First-principles data

silicon nitride, thin (0001)-oriented layer, ≈7 Å thick, N → As substitution at the outermost N sites by HSE06@PBE -> calculated band gap 1.91 eV
zinc silicon nitride [R3m, no. 160] by PET-MAD-S 1.6 (machine-learned potential) -> lowest zone-center optical phonon frequency (negative if imaginary) 181.5 cm-1
Co₃Fe [P2/m, no. 10] by SevenNet-0 (machine-learned potential) -> mean atomic volume 10.6 Å^3/atom
beta-quartz germanium dioxide [P6₂22, no. 180] by SevenNet-l3i5+D3(BJ) (machine-learned potential) -> mean atomic volume 16.5 Å^3/atom; vs experimental value: GeO2 (P42/mnm): volume = 9.21 Å³/atom (diffraction)
Al₄GaAs₄Sb [R3m, no. 160] by r2SCAN+D3(BJ)-ATM -> formation energy -0.50 eV/atom
SnPb₈SiGe₂ [I4/mmm, no. 139] by GGA-PBE -> density of states N(E) averaged over approximately EF ± 0.4 eV 0.404 states/eV per atom, E_mix (ref. Pb₄SiGe and Pb₄SnGe, both P4/mmm) 0.472 meV per atom
ordered WS₀.₅Se₁.₅ [P3m1, no. 156], substitutional chlorine impurity at the selenium site (Cl_Se) (site 2 of 3), sublattice concentration 1/12 by DFT-LDA -> substitution energy 0.79 eV
SnMg₂SiN₄ [I4̄, no. 82] by PET-OMat-S (machine-learned potential) -> bulk modulus K 141 GPa
Re2Cr [P-3m1], (0001) surface, 19.7 Å film by PW91 (remark: doubtful) -> density of states N(E) averaged over approximately EF ± 0.2 eV 1.084 states/eV per atom
ordered Zr₀.₂₅Hf₀.₇₅O₂ [Cmmm, no. 65] by GGA-PBEsol -> mean atomic volume 12.5 Å^3/atom
chalcopyrite silver aluminum telluride by r²SCAN -> formation energy -0.44 eV/atom
zinc oxide, thin (101̄0)-oriented layer, ≈11 Å thick, Zn → Cu substitution at the outermost Zn sites by GGA-PBE -> density of states N(E) averaged over approximately EF ± 0.2 eV 0.325 states/eV per atom, electron spin polarization in an energy window around EF -33.47 %, maximum local spin moment 0.398 μB
BaSrZrTiO6 [F-43m] by GGA-PBEsol (remark: doubtful: two programs disagree under PBEsol) -> low-frequency dielectric constant 163.6
Heusler LiPd2Ge [Fm-3m], Al substituting for Ge, 12.5% Al by GGA-PBEsol -> density of states N(E) averaged over approximately EF ± 0.4 eV 0.452 states/eV per atom
NiPtTi₂Si₂ [Pmn2₁, no. 31], neutral platinum-on-titanium antisite (Pt_Ti) (11-fold site), simulation box of 24 atoms by GGA-PBEsol -> density of states N(E) averaged over approximately EF ± 0.4 eV 0.594 states/eV per atom
ordered Mg₀.₅Zn₀.₅O [P3m1, no. 156], with +1.5% equibiaxial strain applied parallel to (0001) by r²SCAN -> calculated widest gap in the density of states around EF 2.365 eV, calculated energy gap between occupied and unoccupied states 2.365 eV; vs experimental value: Mg0.5Zn0.5O (alloy): band gap = 4.5 eV (film)
TiSi, (010) film, about 12 Å thick by GGA-PBE -> calculated band gap 0.00 eV
Ga₂Al₂ZnCdO₈ [C2/m, no. 12] by GGA-PBE -> E_mix (ref. CdZnGa₄O₈ and CdZnAl₄O₈, both C2/m) 16.65 meV per atom
CSi₂ [C2/m, no. 12] by Tersoff (force field) -> mean atomic volume 12.8 Å^3/atom
NbZrC₂ [R3̄m, no. 166] by r²SCAN -> formation energy -0.91 eV/atom
RbSb2S4 [P-1] by PET-MAD-S 1.6+D3(BJ) (machine-learned potential) (remark: doubtful: it relaxed to a cell whose proportions differ from the given one's by over 8%) -> formation energy -0.71 eV/atom
GeBi₂Se₂Te₂ [R3m, no. 160], freestanding sheet, 1 ML by HSEsol -> calculated lowest direct bandgap 1.317 eV
AlGaTi₄C₂ [P6̄m2, no. 187], substitutional silicon impurity at the carbon site (Si_C), sublattice concentration 1/8 by GGA-PBEsol -> density of states N(E) averaged over approximately EF ± 0.4 eV 0.430 states/eV per atom
ordered Sn₀.₂₅Si₀.₂₅Ge₀.₅ [R3m, no. 160], (112̄0)-oriented surface, H-terminated 6.3 Å slab by LAK -> calculated lowest direct bandgap 1.913 eV